Calculated properties

According to PBE0, rock-salt tantalum carbide (space group No. 225) has an elastic constant C33 of 818 GPa, an elastic constant C44 of 197 GPa and an elastic constant C66 of 197 GPa. Measurements on it find a C44 of 190 GPa (B1, single crystal, neutron data).
At the HSE06+D3 level, Pd (space group Fm-3m) shows a magnetic moment of 0.48 μB/atom.
At the RPBE level, rutile ZnF2 (space group P42/mnm) (remark: without LO-TO splitting) shows a highest zone-center phonon of 454 cm-1. When ZnF2 (P42/mnm) is measured, the highest zone-centre phonon is 522 cm⁻¹ (polarized Raman scattering at room temperature).
According to rev-vdW-DF2, B2 AlSc has a lattice constant a of 3.361 Å. Measurements on AlSc (Pm-3m) find a = 3.45 Å (CsCl type, 298 K).